DFT results

compound, space group, functional, result, lab value
SnS₂, P-3c1, r²SCAN+rVV10, volume 24.4 Å³/atom, -
Ta2BSe2, P-3m1, optB86b-vdW, formation energy -0.82 eV/atom, -
PbV2O6, P-3, HSE06, calculated band gap 2.71 eV, PbV2O6 (Pnma): band gap = 2.6 eV
Na3AgBr2, P4/nmm, "the learned potential PET-MAD, at its own relaxed structure and not DFT's", "volume in a learned potential, at its own relaxed structure 27.74 Å³ per atom; formation energy in a learned potential, at its own relaxed structures -1.144 eV per atom; energy above rivals in a learned potential, at its own relaxed structures 80 meV per atom", -
FeNi₃H, Pm-3m, r2SCAN, calculated band gap 0.00 eV, -
LiTiCuZn, F-43m, r2SCAN, formation energy -0.05 eV/atom, -
Ni(OH)2, Cm, r2SCAN, volume 7.4 Å³/atom, "Ni(OH)2 (P-3m1): volume = 7.80 Å³/atom (293 K, diffraction)"
RbTe₄, P2₁/c, "r²SCAN, of the electrons alone, at long wavelengths", birefringence 0.800; refractive index 3.682, -